DFT results

With HSE06 hybrid DFT, we obtain for tetragonal Cu2FeSnS4 (space group P-42m, no. 111) a largest spin moment on one atom of 3.499 μB.
With r²SCAN+rVV10, we obtain for a neutral F vacancy defect (VF) (site 1 of 3) in monoclinic MgInF5 (space group C2/c, no. 15) (28 atoms per supercell) (remark: doubtful: differences from other cells or methods may come from unequal k-meshes, smearings or other settings) a largest spin moment on one atom of 0.138 μB.
With r2SCAN meta-GGA, we obtain for monoclinic K16BC15 (space group P2, no. 3) a largest spin moment on one atom of 0.166 μB.
Calculations on the (010) surface of monoclinic PbCuF4 (space group C2/m, no. 12) (11.5 Å slab) with BEEF-vdW yield a largest spin moment on one atom of 0.693 μB.
With DFT (PBEsol), we obtain for H2NiC2N4 (space group Pnnm) a largest spin moment on one atom of 1.472 μB.
With HSE06 hybrid DFT, we obtain for the (100) surface of tetragonal RuNi8 (space group I4/mmm, no. 139) (11.2 Å slab) a largest spin moment on one atom of 1.751 μB.
With TASK, we obtain for the (100) surface of tetragonal EuHBr (space group P4/nmm, no. 129) (10.1 Å slab) a largest spin moment on one atom of 6.639 μB.
Calculations on La substituting for Ba (6-fold site) in Ba4HfO6 (space group R-3c) (1 in 16) with HSE06 hybrid DFT yield a largest spin moment on one atom of 0.064 μB.
Calculations on the (110) surface of monoclinic FeF2 (space group C2/m, no. 12) (6.5 Å slab) with HSE06 hybrid DFT (remark: not the ground state) yield a largest spin moment on one atom of 3.583 μB.
With r²SCAN+rVV10, we obtain for monoclinic Y2NiF8 (space group C2/m, no. 12) a largest spin moment on one atom of 1.757 μB.
Calculations on monoclinic Mg15AuC24 (space group Cm, no. 8) with r2SCAN meta-GGA yield a largest spin moment on one atom of 0.176 μB.
Calculations on triclinic Ti5V3O16 (space group P1, no. 1) with r2SCAN meta-GGA yield a largest spin moment on one atom of 0.822 μB and an energy of mixing from TiO2 and VO2 in the Pbca structure of 12.57 meV/atom.
Calculations on monoclinic NiBiF5 (space group C2/c, no. 15) with LDA+U (remark: not the ground state) yield a largest spin moment on one atom of 1.771 μB.
With r2SCAN meta-GGA, we obtain for triclinic Al5B20CN24 (space group P1, no. 1) a largest spin moment on one atom of 0.310 μB.
Calculations on a two-dimensional crystal of monoclinic CaMnCl4 (space group P2/m, no. 10) (1L) with optB86b-vdW+U yield a largest spin moment on one atom of 4.605 μB.
With DFT-LDA, we obtain for the (110) surface of monoclinic MnGa2O4 (space group C2/m, no. 12) (11.5 Å slab) (remark: not the ground state) a largest spin moment on one atom of 4.740 μB.
Calculations on NiC2N2Se2 (space group C2/m) with mBJ yield a largest spin moment on one atom of 1.592 μB.
With DFT-LDA, we obtain for the (11-20) surface of rhombohedral Co2Cu5 (space group R-3m, no. 166) (3.7 Å slab) a largest spin moment on one atom of 1.862 μB.
When MnGeO3 (C2/c) is measured, the ordered moment is 4.29 μB (for Mn, 4 K, neutron powder diffraction). Calculations on MnGeO3 (space group C2/c) with EV93 (remark: not the ground state) yield a largest spin moment on one atom of 4.531 μB.
Calculations on a neutral Cl vacancy defect (VCl) in rhombohedral TlO3Cl (space group R3m, no. 160) (35 atoms per supercell) with DFT-LDA (remark: doubtful: the cell's symmetry or starting geometry may have kept it from a lower structure) yield a largest spin moment on one atom of 0.321 μB.
Calculations on cubic Co4B6O13 (space group I-43m, no. 217) with SCAN+rVV10 (remark: not the ground state) yield a largest spin moment on one atom of 2.671 μB.
With HSE06 hybrid DFT, we obtain for the (001) surface of CaMnF6 (space group Fm-3m) (4.0 Å film) a largest spin moment on one atom of 2.842 μB.
With HSE06 hybrid DFT, we obtain for a neutral Pt vacancy in Mn2FePt2Ni7 (space group Cmmm) (24-atom cell) a largest spin moment on one atom of 4.104 μB.
With HSE06 hybrid DFT, we obtain for the (11-20) surface of trigonal SrMnTeO6 (space group P312, no. 149) (5.1 Å slab) a largest spin moment on one atom of 2.451 μB.
With r²SCAN+D3(BJ), we obtain for a two-dimensional crystal of monoclinic MnCoO4 (space group C2/m, no. 12) (1L) a largest spin moment on one atom of 2.678 μB.
Calculations on a neutral Cu antisite on the In site (CuIn) in cubic GdCu4In (space group F-43m, no. 216) (24 atoms per supercell) with HSE12s (remark: doubtful) yield a largest spin moment on one atom of 6.941 μB.
Calculations on Ru replacing Ta (RuTa) in orthorhombic Ta2O5 (space group Cmmm, no. 65) (substitution level 1/8) with PBEsol+U (remark: doubtful: differences from other cells or methods may come from unequal k-meshes, smearings or other settings) yield a largest spin moment on one atom of 1.683 μB.
Calculations on rhombohedral Ti6WO12 (space group R-3, no. 148) with HSE06 hybrid DFT yield a largest spin moment on one atom of 1.015 μB.
With DFT (PBEsol), we obtain for N replacing O (NO) (site 2 of 9) in triclinic US2O9 (space group P-1, no. 2) (2.78% N doping) (remark: doubtful: the result may have an error that comes from the set-up or the analysis) a largest spin moment on one atom of 0.393 μB.
Calculations on cubic Rb2RuI6 (space group Fm-3m, no. 225) with HSE06 hybrid DFT yield a largest spin moment on one atom of 1.720 μB.
Calculations on a two-dimensional crystal of rhombohedral NpO2F2 (space group R-3m, no. 166) (1L) with rev-vdW-DF2 yield a largest spin moment on one atom of 1.089 μB.
Calculations on the (11-20) surface of HNiOCl (space group P63mc) (8.3 Å film) with DFT (PBEsol) yield a largest spin moment on one atom of 1.536 μB.